First-principles data

Formula, Symmetry, System, Functional, Remark, Magnetic moment per atom [μB per atom], experimental value
Cu1 Ti1, "C2/m, #12", -, r2SCAN, -, 0.15, -
Ba2 Nb1 O6 V1, "P4/mmm, #123", -, MS2, -, 0.18, -
bismuth ferrite, "R3m, #160", -, revPBE, -, 0.68, "BiFeO3 (perovskite): saturation moment per atom = 0.01 μB (in a saturating field, 5 K, weak ferromagnetism of canted antiferromagnet, epitaxial film, SQUID magnetometry)"
Ni1 S1 Se1 Zn1, "Cm, #8", -, LDA, -, 0.00, -
Fe1 Nb2 O8 V1, "Imm2, #44", -, r2SCAN, -, 0.25, -
Ba2 O8 Sr1 V2, "R3m, #160", -, PBE+U, -, 0.00, -
ZnNiO2, C2/m, -, PBEsol, not the ground state, 0.00, -
Co1 Fe1 Ni1 Pt1, "P4/mmm, #123", in the FePdNiPt lattice, WC, -, 1.42, "unstrained Co1 Fe1 Ni1 Pt1 (alloy, Fm-3m): saturation moment per atom = 1.452 μB (50 K, isothermal magnetization)"
Au1 F5 Fe1 K1, "Imma, #74", -, PBE+U, -, 0.00, -
iron platinum, "R-3m, #166", (10-11)-layered antiferromagnetic order, PBEsol, -, 0.00, "FePt (L1_0, P4/mmm): saturation moment per atom = 1.7 μB (approximate value, magnetometry)"
Cd2 Cu3 Mg1 O6, "P3m1, #156", -, PBE, -, 0.02, -
KCuVN2, P-4m2, "-1.5% biaxial strain in the (001) plane, other dimensions held", PBEsol, doubtful, 0.13, -
Ce1 H4 La1, "R-3m, #166", -, r2SCAN, -, 0.17, -
beta-cobalt, -, under uniaxial strain of -1% in the [110] direction, PBEsol, -, 1.61, "unstrained Co (fcc, Fm-3m): saturation moment per atom = 1.7 μB (bulk phase value)"
Co1 Cs3 O4 Rb3, "P6_3mc, #186", -, PBE+U, -, 0.00, -
tetragonal rutile vanadium dioxide, -, (001) plane strained biaxially by +1.2%, PBE, -, 0.33, -